Calculated properties

Compound	Space group	System	Method	Remark	max. atomic spin moment ms [μ_B]	measured
HCu₂PO₅	Pnnm	-	DFT-LDA	-	0.000	-
VMnLiO₄	Cmcm	-	DFT-LDA	not the ground state	3.928	-
SrEuAsI	R3m	-	DFT (PBEsol)	-	6.600	-
CrVO₂Cl₂	Pmm2	two-dimensional (2D) nanosheet, 1L nanosheet	rev-vdW-DF2	-	2.880	-
Sr2FeO3F	P4/nmm	-	HSE03	-	4.164	-
NiMgO₂(112̄0) slab	R3̄m	film 4.5 angstroms in thickness	DFT (PBE)	-	1.177	-
Ni₂₀Fe₃B₆	Fm3̄m	-	DFT (PBEsol)	-	3.211	-
beta-V₂Mn₂O₇	C2/m	-	PBE+U	-	4.517	V2Mn2O7 (alpha, triclinic, P-1): ordered moment = 5.19 μB (single crystal, for Mn, 4 K, single-crystal neutron diffraction refinement)